First-principles data

orthorhombic magnesium diselenite (Pbcn, #60) by r2SCAN (remark: without LO-TO splitting) -> highest Γ-point phonon frequency 910 cm-1
rhombohedral NaTbSe2 (R-3m, #166) by r2SCAN+rVV10 (remark: without LO-TO splitting) -> highest Γ-point phonon frequency 192 cm-1
GeNb3O6 (P63/mcm) by r2SCAN (remark: has imaginary modes; without LO-TO splitting) -> highest Γ-point phonon frequency 665 cm-1
monoclinic BaCa4Te5 (C2/m, #12) by r2SCAN+rVV10 (remark: without LO-TO splitting) -> highest Γ-point phonon frequency 199 cm-1
monoclinic Zn(NO3)2·2H2O (P21/c, #14) by r2SCAN+rVV10 (remark: without LO-TO splitting) -> highest Γ-point phonon frequency 3626 cm-1
monoclinic MoTe2O7 (P21/c, #14) by r2SCAN (remark: without LO-TO splitting) -> highest Γ-point phonon frequency 943 cm-1
VF5 (Pnma) by r2SCAN+rVV10 (remark: without LO-TO splitting) -> highest Γ-point phonon frequency 847 cm-1
trigonal AcHgIO6 (P312, #149) by r2SCAN (remark: has imaginary modes; without LO-TO splitting) -> highest Γ-point phonon frequency 708 cm-1
orthorhombic CuMnHfS4 (Imma, #74) by r2SCAN (remark: without LO-TO splitting) -> highest Γ-point phonon frequency 389 cm-1
BaNb7O9 (P4/mmm) by r2SCAN (remark: without LO-TO splitting) -> highest Γ-point phonon frequency 567 cm-1
tetragonal LiSi2B (P42/nmc, #137) by r2SCAN (remark: without LO-TO splitting) -> highest Γ-point phonon frequency 699 cm-1
triclinic Li2Mg2Si4O11 (P-1, #2) by r2SCAN (remark: without LO-TO splitting) -> highest Γ-point phonon frequency 1148 cm-1
Hg3CdTe4 (Pmn21) by r2SCAN+rVV10 (remark: without LO-TO splitting) -> highest Γ-point phonon frequency 152 cm-1
rhombohedral CaRhF6 (R-3, #148) by PBEsol+U (remark: without LO-TO splitting) -> highest Γ-point phonon frequency 611 cm-1
cubic Be3Mn4Si3O12Se (P-43n, #218) by r2SCAN+U (remark: without LO-TO splitting) -> highest Γ-point phonon frequency 1018 cm-1
orthorhombic Na2Co(HPO3)2 (P212121, #19) by r2SCAN+U (remark: without LO-TO splitting) -> highest Γ-point phonon frequency 2511 cm-1
CrNbO4 (C2/m) by r2SCAN+U (remark: without LO-TO splitting) -> highest Γ-point phonon frequency 895 cm-1
Bi2TeO6 (Cmce) by r2SCAN (remark: has imaginary modes; without LO-TO splitting) -> highest Γ-point phonon frequency 810 cm-1
cubic dimagnesium carbide (Fm-3m, #225) by r2SCAN (remark: without LO-TO splitting) -> highest Γ-point phonon frequency 415 cm-1
monoclinic Li3OsH7 (Cm, #8) by r2SCAN (remark: has imaginary modes; without LO-TO splitting) -> highest Γ-point phonon frequency 2182 cm-1
cubic Sr6TaO8 (Fm-3m, #225) by r2SCAN (remark: without LO-TO splitting) -> highest Γ-point phonon frequency 673 cm-1
Nd2Si2O7 (P21/c) by r2SCAN (remark: without LO-TO splitting) -> highest Γ-point phonon frequency 1033 cm-1
monoclinic BiInGa2S6 (C2/c, #15) by r2SCAN (remark: without LO-TO splitting) -> highest Γ-point phonon frequency 382 cm-1
tetragonal Ag2HgSiS4 (I-42m, #121) by r2SCAN (remark: without LO-TO splitting) -> highest Γ-point phonon frequency 504 cm-1
Ba2YCu3O6F (Pmmm) by r2SCAN (remark: has imaginary modes; without LO-TO splitting) -> highest Γ-point phonon frequency 618 cm-1
tetragonal Sr6N2Te3 (I4/mmm, #139) by r2SCAN+rVV10 (remark: without LO-TO splitting) -> highest Γ-point phonon frequency 470 cm-1
trigonal Li2Nb2SeS3 (P3m1, #156) by r2SCAN (remark: without LO-TO splitting) -> highest Γ-point phonon frequency 447 cm-1
cubic cesium sodium iron chloride by r2SCAN+U+rVV10 (remark: without LO-TO splitting) -> highest Γ-point phonon frequency 297 cm-1; vs experiment: highest zone-centre phonon = 299.7 cm⁻¹ (single crystal, 110 K, polarised Raman scattering)
triclinic AgBi2F12 (P-1, #2) by r2SCAN+rVV10 (remark: without LO-TO splitting) -> highest Γ-point phonon frequency 596 cm-1
SnNb2O6 (C2/c) by r2SCAN (remark: without LO-TO splitting) -> highest Γ-point phonon frequency 895 cm-1
δ-uranium trioxide by r2SCAN (remark: has imaginary modes; without LO-TO splitting) -> highest Γ-point phonon frequency 440 cm-1
triclinic Sr2AgZnF8 (P-1, #2) by r2SCAN (remark: has imaginary modes; without LO-TO splitting) -> highest Γ-point phonon frequency 446 cm-1